Computed values

- Li₂InAlS₄ (I4̄, no. 82), start: r²SCAN: G0W0@r²SCAN min. Eg^dir (G0W0, r2SCAN start) 4.82 eV, direct QP gap minus fundamental QP gap (G_0W_0 from r2SCAN) 0.00 eV
- RbVO2 (I-42d): r²SCAN+U+rVV10 E_f -2.14 eV per atom
- Ge(SO₄)₂ (P2₁/c, no. 14): r²SCANh calculated energy band gap 4.40 eV
- MgCuAgBe₃ (R3m, no. 160): DFT-r2SCAN volume per atom 11.5 Å³ per atom
- Ba₃In₂P₄ (Pnnm, no. 58), start: r²SCAN: GW (G0W0@r²SCAN) calculated energy band gap 1.23 eV
- TiMnAl (Amm2, no. 38): DFT-r2SCAN (remark: the magnetic order is undecided) maximum local magnetic moment 3.05 μB, saturation magnetic polarisation Js 0.16 T, absolute value of the spin polarization at EF 5 %
- HgPtF₆ (C2/m, no. 12): DFT-r2SCAN total magnetic moment per atom 0.00 μ_B/atom
- ZrNbO4F (P2221): DFT-HSE06 calculated energy band gap 4.71 eV
- Ba2CrOsO6 (P63mc), transition: Curie: PBE force theorem, mean field mean-field TC from force-theorem exchange parameters 1060 K
- CrMoCl₆ (R3, no. 146): DFT-PBE maximum local magnetic moment 2.77 μB, saturation magnetic polarisation Js 0.31 T, energy by which FM order is favored over the best competing order 0.0 meV per magnetic atom
- rock salt SrSe: DFT-PBE crystallographic density Dx 4.44 g/cm3, signed distance to the hull of all other phases (positive above) -1059 meV atom⁻¹, cohesion energy 4.19 eV per atom [measured: density 4.53 g/cm³ (rock-salt, calculated density), cohesive energy 776 kJ/mol, or 4.02 eV per atom (heats of formation)]
- Cs₃As₂Cl₉ (P3̄m1, no. 164): r²SCAN+rVV10 volume per atom 29.5 Å³ per atom
- HoBi2O4Cl (P4/mmm): DFT-HSE06 (remark: 4f levels left out) calculated energy band gap 2.39 eV
- Cs₂PbO₃ (Cmcm, no. 63): DFT-HSE06 calculated energy band gap 2.96 eV
- Hf3Zn4Ge2 (P-62m): the learned potential PET-MAD, at its own relaxed structure and not DFT's volume of the structure optimised with an ML potential alone 16.45 Å³ per atom, formation energy (MLIP relaxation, no DFT) -0.423 eV per atom, MLIP hull distance at the MLIP-optimized geometry 31 meV atom⁻¹
- RhRu(PO₄)₂ (C2/m, no. 12): DFT-r2SCAN volume per atom 10.8 Å³ per atom
- K₂Cu₂NiO₄ (C2/m, no. 12): DFT-HSE06 calculated minimum direct band gap 2.67 eV
- NaTlTe₂ (P6₃/mmc, no. 194): r²SCAN+rVV10 total magnetic moment per atom 0.00 μ_B/atom
- Hf₄Os₇Sb₆ (Im3̄m, no. 229): DFT-PBE crystallographic density Dx 14.64 g/cm3, signed distance to the hull of all other phases (positive above) 260 meV atom⁻¹, cohesion energy 5.97 eV per atom, Fermi-level density of states 0.52 per eV per atom
- Lu₂CdO₄ (Fd3̄m, no. 227): DFT-HSE06 total magnetic moment per atom 0.00 μ_B/atom
- B₂SeS₂ (Cm, no. 8): DFT-HSE06 calculated minimum direct band gap 2.20 eV
- LiLuPtAl (F-43m): DFT-r2SCAN crystallographic density Dx 9.89 g/cm3, cohesion energy 4.67 eV per atom, Fermi-level density of states 0.685 per eV per atom
- Na₂CdGe₂S₆ (Cc, no. 9): r²SCANh volume per atom 24.3 Å³ per atom [measured: volume 23.99 Å³/atom (296 K, diffraction)]
- Bi2SeS2 (R3m): r²SCAN+D4 E_f -0.41 eV per atom
- ScV2B6 (P6/mmm): DFT-r2SCAN bulk modulus 255 GPa
- CdVO3Cl (C2/m): DFT-HSE06 calculated minimum direct band gap 3.75 eV
- KPO₃ (P2₁2₁2₁, no. 19): DFT-r2SCAN crystallographic density Dx 2.44 g/cm3, signed distance to the hull of all other phases (positive above) 10 meV atom⁻¹, cohesion energy 4.99 eV per atom [measured: KPO3 (phase not stated): density 2.393 g/cm³]
- BaSn₂ (P3̄m1, no. 164): DFT-r2SCAN bulk modulus 37 GPa
- UVB₄ (Cmmm, no. 65): DFT-PBE E_f -0.65 eV per atom
- K₃InBr₄ (Pm3̄m, no. 221): DFT-r2SCAN E_f -1.67 eV per atom
- Zr3CoZn2 (P4/mmm): DFT-r2SCAN volume per atom 17.8 Å³ per atom
- Cm₂NiRu₃ (R3̄m, no. 166): DFT-r2SCAN (remark: the magnetic order is undecided) maximum local magnetic moment 6.88 μB, saturation magnetic polarisation Js 1.46 T, absolute value of the spin polarization at EF 14 %, energy by which FM order is favored over the best competing order 3 meV per magnetic atom